Within PET-MAD-S 1.6 (machine-learned potential), AlBNP in Cm, #8 is found to have a volume of 11.9 Å³ per atom.

Within PBE+D3(BJ), As<sub>2</sub>SeS<sub>2</sub> in Cm, #8 is found to have a density of 4.562 g/cm³, a mean distance to the nearest neighbour of 2.428 Å, a lattice constant a of 12.95 Å, a lattice constant b of 3.628 Å, a lattice constant c of 9.118 Å and a β of the conventional cell of 95.33 °.

The (100) surface of ZrO2 in P42/nmc (9.0 Å film) was studied in r2SCAN+rVV10 (remark: doubtful: it includes the strain energy of another functional's geometry), where its surface energy equals 1.85 J/m². When ZrO2 (tetragonal, P42/nmc) is measured, the mean surface energy is 0.9 J/m² (powder, nanostructure, surface enthalpy, nanocrystalline, area from XRD crystallite size, oxide melt solution calorimetry).

Within PBE, the (110) face of VNiSi in F-43m, #216 (film thickness 7.8 Å) is found to have a work function of 4.77 eV.

SnSiGe<sub>2</sub> in Cm, #8 was studied in LDA, where its volume equals 23.7 Å³ per atom.

TiMo<sub>2</sub> in Fmmm, #69 was studied in PBEsol, where its formation energy equals -0.08 eV per atom.

The (010) face of M-type yttrium tantalate (film thickness 16.6 Å) was studied in PBE0@PBE, where its calculated band gap equals 6.21 eV. In experiments on bulk YTaO4 (C2/c), the band gap is 5.0 eV (transmittance).

Within LDA, neutral tellurium on the germanium site (Te<sub>Ge</sub>) (site 1 of 2) in ScGe<sub>2</sub>SbTe<sub>5</sub> in P3m1, #156 (36 atoms per supercell, pure elements as reference) (remark: doubtful: it includes the strain energy of another functional's geometry) is found to have a formation energy of 1.29 eV.

Within optB88-vdW, the (10-10) surface of MgYAg in P-62m (19.6 Å film) (remark: doubtful: it includes the strain energy of another functional's geometry) is found to have a surface energy of 1.37 J/m².

Within HSE06@PBE, the (110) surface of zinc-blende SnC in F-43m (3.6 Å film, hydrogen-capped) is found to have an electron affinity of 1.63 eV.

The (001) surface of Ru2Si in Pnma (3.7 Å film) was studied in PBE, where its calculated band gap equals 0.00 eV.

Within MACE-MPA-0 (machine-learned potential), a neutral Si vacancy (site 9 of 11) in Ge3Si11 in R3m (42-atom cell, Si-rich) is found to have a formation energy of 2.15 eV.

Within r²SCAN, the (11-20) surface of PtAgCu3 in R3m (6.8 Å film) (remark: doubtful) is found to have a density of states within about 0.2 eV of the Fermi level of 0.439 states/eV per atom.

Within PBEsol, the neutral niobium vacancy (V<sub>Nb</sub>) in TaNbC<sub>2</sub> in P-6m2, #187 (36 atoms per supercell, pure elements as reference) is found to have a formation energy of 4.58 eV.

Within PBEsol, a thin film exposing the (100) face of NbWSi<sub>4</sub> (~8 Å thick ({001} of the parent tetragonal lattice), outermost Si replaced by Ge) is found to have a density of states within about 0.2 eV of the Fermi level of 0.589 states/eV per atom.

Within r²SCAN, a chlorine-for-oxygen substitution (Cl<sub>O</sub>) (site 3 of 3) in low-temperature lithium arsenate (site fraction 1/16) is found to have a net spin moment of the cell of 1 μB and a largest spin moment on one atom of 0.146 μB.